DFT results

- ZrHfSi2O8 in #3: DFT (LDA) computed lowest direct bandgap 3.215 eV
- tetragonal PbTiO3 in P4mm: DFT-PBE volume per atom 14.0 Å^3/atom [lab value: volume = 12.62 Å³/atom (298 K, diffraction)]
- Ge2VSbTe5 in P3m1: DFT (LDA) ΔE_f -0.09 eV atom⁻¹
- Ru4GeC3 in #160: PET-MAD-S 1.6 (machine-learned potential) (remark: doubtful: it relaxed to a cell whose proportions differ from the given one's by over 8%) ΔE_f 0.41 eV atom⁻¹
- RhTaTe4, atomically thin sheet: DFT-r2SCAN computed band gap 0.00 eV
- CaF2-type CoSi2, +1.5% biaxial strain in the (001) plane: DFT-PBE computed band gap 0.00 eV
- GeSiC2 in #187: DFT (LDA) volume per atom 14.7 Å^3/atom
- Cu2Ni in #139, +1.6% biaxial strain in the (001) plane: MEAM (force field) strain energy E_s 2.788 meV atom⁻¹, average in-plane normal stress (+ tensile, − compressive) 2.333 GPa
- SnSi5C6 in P3m1, -3.6% biaxial strain in the (10-10) plane, other dimensions held: HSE03 computed lowest direct bandgap 3.014 eV
- TiSn3S6Se2 in Cm: GLLB-SC m_h* (harmonic average over directions) 0.719 m_0
- TaSi4C5 in #156: GFN1-xTB (tight binding) electronic density of states near the Fermi level (within about 0.2 eV) 0.320 states/eV per atom, Voigt–Reuss–Hill shear modulus 97.37 GPa, polycrystalline Young's modulus (Hill) 248.4 GPa, elastic tensor component C11 341.6 GPa, elastic tensor component C12 120.0 GPa, elastic tensor component C13 88.54 GPa
- WTe2, atomically thin sheet, +1.6% uniaxial strain in its plane, at right angles to a shortest lattice vector, other dimensions held: CHGNet 0.3.0 (machine-learned potential) (remark: without LO-TO splitting) highest phonon wavenumber at q = 0 (without LO–TO splitting) 180 cm-1
- IrCu in R-3m: revTPSS electronic density of states near the Fermi level (within about 0.2 eV) 1.168 states/eV per atom, average band velocity magnitude at E_F 3.713 10⁵ m/s
- Ni3K2O4 in #15: DFT-r2SCAN maximum local spin moment 1.600 μ_B
- In5Sb3As2 in I-4m2, -1.5% biaxial strain in the (001) plane: vdW-DF2 volume per atom 37.0 Å^3/atom
- Al2GaIn3N6 in #156: DFT-PBEsol volume per atom 13.1 Å^3/atom